Simulation summary

HSEsol run on wurtzite beryllium telluride finished: theoretical band gap = 2.9 eV [observed: BeTe (F-43m): band gap 2.8 eV]
GLLB-SC run on germanium nitride [I-43d] finished: theoretical band gap = 2.9 eV
GW (G0W0 from PBE) run on AsGa3PSb [Cm] finished: theoretical band gap = 0.9 eV
GW (G0W0 from LDA) run on STO [Amm2], +3% axial strain along [001] at fixed cross-section finished: theoretical band gap = 4.0 eV [observed: unstrained SrTiO3 (Pm-3m): band gap 3.2 eV (powder, photoelectrochemical photocurrent spectrum)]
PBEsol run on PbSb2Te4, atomically thin sheet finished: theoretical band gap = 0.7 eV
HSE06 run on Al4GaIn3O12 [R3], 5 GPa finished: theoretical band gap = 4.6 eV
LDA run on Se10Sn3Zr2 [C2/m] finished: theoretical band gap = 0.0 eV
GW (G0W0 from PBE) run on zinc silicon nitride [R3m], +1.5% equibiaxial strain in (0001) finished: theoretical band gap = 1.6 eV
r²SCAN run on AlAsInSb [Pmm2], with the lattice vectors of AlInPSb finished: theoretical band gap = 0.7 eV
r2SCAN+D3(BJ) run on zinc metagermanate [R3m], with the lattice vectors of ZnSiO3 finished: theoretical band gap = 0.0 eV
HSE06@PBE run on MgGa2GeN4 [I-4], +1.5% biaxial strain in the (001) plane, other dimensions held finished: theoretical band gap = 3.0 eV
PBEsol0 run on WZ gallium arsenide finished: theoretical band gap = 1.7 eV [observed: GaAs (phase not stated): band gap 1.4 eV (direct, absorption edge)]
GW (G0W0 from PBE) run on ordered Hf0.5Zr0.5O2 [Cmmm] finished: theoretical band gap = 5.2 eV
PBE run on O3SZr2 [Pmm2], +1% equibiaxial strain in (001) finished: theoretical band gap = 1.9 eV
r²SCAN run on HfMg4N8Si2Sn [P1] finished: theoretical band gap = 2.8 eV
HSE06 run on InGaN2 [P3m1] finished: theoretical band gap = 1.4 eV [observed: In0.5Ga0.5N (alloy, wurtzite, P63mc): band gap 1.75 eV (film, 295 K, optical absorption)]
r²SCAN run on silicon carbide [P3m1], -3% equibiaxial strain in (10-10) finished: theoretical band gap = 1.8 eV [observed: unstrained SiC (phase not stated): band gap 3.0 eV (298 K)]
LDA run on nitratine (NaNO3) [R-3c] finished: theoretical band gap = 2.9 eV
r²SCAN run on antifluorite magnesium germanide, 2 GPa finished: theoretical band gap = 0.4 eV [observed: Mg2Ge (Fm-3m) at ambient pressure: band gap 0.54 eV (polycrystal)]
PBE run on Cu3Al5 [Pmm2] finished: theoretical band gap = 0.0 eV
PBE0@PBE run on Ga3PAs2 [Cc] finished: theoretical band gap = 2.1 eV
HSE06 run on ordered Sn0.25Si0.75O2 [C2] finished: theoretical band gap = 5.3 eV
HSE06@PBE run on 2H-Si0.5Ge0.5 finished: theoretical band gap = 1.0 eV [observed: Si0.5Ge0.5 (alloy, amorphous): optical gap 1.45 eV (film, hydrogenated a-Si,Ge:H, about 50 at.% Ge, glow discharge, Tauc plot)]
PBE0@PBE run on MgCd3Zn2Te6 [P3m1], +2% biaxial strain in the (0001) plane finished: theoretical band gap = 2.4 eV
optB88-vdW run on SnSiGe2 [Fmm2], +1% biaxial strain in the (001) plane finished: theoretical band gap = 0.0 eV
PBE0 run on Al2InN6Sc3 [P4mm], +1.6% (001) biaxial strain, out-of-plane dimension fixed finished: theoretical band gap = 2.3 eV
PBEsol run on InSScTe2, atomically thin sheet finished: theoretical band gap = 0.3 eV
PBE run on AgBi2Cu [Immm] finished: theoretical band gap = 0.0 eV
PBEsol run on ordered Sn0.1Si0.4Ge0.5 [I-4], +1% axial strain along [001] at fixed cross-section finished: theoretical band gap = 0.4 eV
GW (G0W0 from PBE) run on tin dioxide [P3_221] finished: theoretical band gap = 3.4 eV [observed: SnO2 (rutile, P42/mnm): band gap 3.8 eV (powder, UV-vis-NIR diffuse reflectance)]
HSE06@PBE run on aluminum nitride finished: theoretical band gap = 5.4 eV [observed: band gap 6.2 eV (2H, direct)]
HSE06@PBE run on CdF6Li2Zn [R3], +2.4% axial strain along [11-20] at fixed cross-section finished: theoretical band gap = 6.2 eV